Compound; Symmetry; Case; Functional; Result; lab value
Ba2ScSbO6; Fm-3m; -; r2SCAN; "electron density-of-states effective mass 1.22 m0; minimum directional electron effective mass 0.60 m0; heaviest principal electron mass 0.60 m0; splitting between the lowest and next conduction bands at the conduction band minimum 1.13 eV; hole density-of-states effective mass 6.75 m0; minimum eigenvalue of the hole effective-mass tensor 2.01 m0"; -
gold aluminum sulfide AuAlS3; Pmma, No. 51; -; HSE06+D3; enthalpy of formation -0.52 eV/atom; -
Na5As2H; R3m, No. 160; -; r2SCAN; net magnetization 0.00 μ_B/atom; -
NaLaSnSe4; Pmc21; -; HSE06; calculated VBM–CBM gap 0.61 eV; -
intermetallic SrMgGa3; I-4m2, No. 119; -; r2SCAN; "hyperbolic bandwidth 0.00 eV; chroma C* 1; CIELAB L* 81; CIELAB red–green component -1; b* component in CIE L*a*b* color space 0.00; minimum plasma energy over polarizations 3.51 eV"; -
cesium lithium zinc sulfide CsLiZnS2; I-4m2, No. 119; -; at 0 K, r2SCAN+rVV10; "maximum rij^S 1.11 pm/V; largest n³r at constant strain 10.2 pm/V; n³r^S/ε in the optimum orientation (ε ∥ applied field) 1.37 pm/V"; -
magnesium iridium hydride Mg3IrH6; C2/m, No. 12; -; a learned potential, on a structure that the potential relaxed and DFT didn't; "MLIP-relaxed volume (no DFT relaxation) 9.85 Å3/atom; formation energy from a machine-learning potential on its own relaxed structure without DFT relaxation -0.230 eV/atom; ΔE_MLIP vs. competing phases (MLIP-relaxed, not DFT-relaxed) 116 meV per atom"; -
mercury tin iodide HgSnI2; P-3m1, No. 164; -; r2SCAN+rVV10; net magnetization 0.00 μ_B/atom; -
BaSb2S4; Imm2; -; r2SCAN+rVV10; "density ρ 4.48 g cm⁻³; energy above the convex hull of competing phases 77 meV per atom; cohesive energy of the solid 3.81 eV/atom"; -
yttrium cobalt silicide Y3Co3Si7; Amm2, No. 38; -; r2SCAN; average volume per atom 15.8 Å3/atom; -
intermetallic LuPtSn; P-62m, No. 189; -; r2SCAN; enthalpy of formation -1.13 eV/atom; -
SmBiO2S; P3m1; temperature: 300, carriers: holes, doping: 19; phonons at Γ and the response to a field (PBEsol); "zero-frequency dielectric constant ε(0) given to AMSET 28.2; effective polar phonon frequency in energy units 45 meV"; -
RbBO2; Fd-3m, No. 227; -; PBEsol; "electronic contribution to the dielectric constant 3.42; lowest zone-center optical phonon frequency 146 cm⁻¹; wavenumber of the highest vibrational mode at the Brillouin zone center with TO–LO splitting 991 cm⁻¹; width of the negative-permittivity region between 770 and 1250 cm⁻¹ 138 cm⁻¹"; -
calcium zinc silicide CaZnSi; F-43m, No. 216; -; HSE06; enthalpy of formation -0.25 eV/atom; -
sodium aluminum germanide NaAl2Ge; P4/nmm, No. 129; -; r2SCAN; net magnetization 0.00 μ_B/atom; -
intermetallic Tb2HgTl3; Cmmm, No. 65; -; r2SCAN; enthalpy of formation -0.41 eV/atom; -
AlAsO4; I41md, No. 109; -; r2SCAN; calculated VBM–CBM gap 1.67 eV; -
lanthanum fluoride LaF3; P63cm, No. 185; -; r2SCAN; average volume per atom 13.7 Å3/atom; volume = 13.62 Å³/atom (diffraction)
barium iron arsenide BaFe2As2; I4/mmm, No. 139; -; r2SCAN; "visible light transmittance of a film 200 nm thick 0.0 %; power reflection coefficient at 633 nm 46 %; localised surface plasmon Q factor (−ε1/ε2) for 633 nm light 0.00; reflectance difference between polarizations at 633 nm 9 points"; -
RhSi3As3; Cm, No. 8; -; HSE06; calculated VBM–CBM gap 1.17 eV; -
tantalum niobium gallium boride TaNb2GaB4; P-6m2, No. 187; -; r2SCAN; enthalpy of formation -0.71 eV/atom; -
CsHBr2; Pnma, No. 62; -; r2SCAN+rVV10; net magnetization 0.00 μ_B/atom; -
lithium nickel nitride Li2NiN; P-3m1, No. 164; -; r2SCAN; net magnetization 0.00 μ_B/atom; -
RbTeO2F; P21/m; -; r2SCAN; enthalpy of formation -1.72 eV/atom; -
yttrium ruthenium hydride Y2RuH6; Fm-3m, No. 225; -; r2SCAN with the coupling to phonons; electronic heat capacity coefficient γel (r2SCAN functional) 11.28 mJ/(mol K²); -
NbSCl; P63mc, No. 186; -; vdW-DF-cx; enthalpy of formation -1.36 eV/atom; -
molybdenum phosphide Mo2P; Amm2, No. 38; -; r2SCAN; net magnetization 0.00 μ_B/atom; -
titanium tin oxide TiSnO4; Cmm2, No. 35; -; Slack's formula on r2SCAN's elastic constants; κL (Slack, 300 K) 23.8 W/mK; -
AgWO3(OH)·H2O; P21, No. 4; -; at 0 K, r2SCAN+rVV10; "maximum rij^S 15.89 pm/V; n³r^S in the optimum orientation 138.5 pm/V; max. n³r^S/ε (ε parallel to the field) 11.73 pm/V"; -
intermetallic Ag3Ga; Pmmn, No. 59; -; r2SCAN; net magnetization 0.00 μ_B/atom; -
WCoP2; P63/mmc; -; r2SCAN; average volume per atom 13.1 Å3/atom; -
rhombohedral Cr2Se3; -; -; r2SCAN+rVV10; average volume per atom 20.1 Å3/atom; volume = 19.49 Å³/atom (diffraction)